First-principles data

When LaBaNO (space group R3m, rhombohedral) is calculated with PBEsol, the volume per atom is 19.4 Å3/atom.
When B19 IrW (space group Pmma, orthorhombic) is calculated with r2SCAN, the volume per atom is 15.0 Å3/atom. In the lab, it shows a volume of 14.78 Å³/atom (diffraction).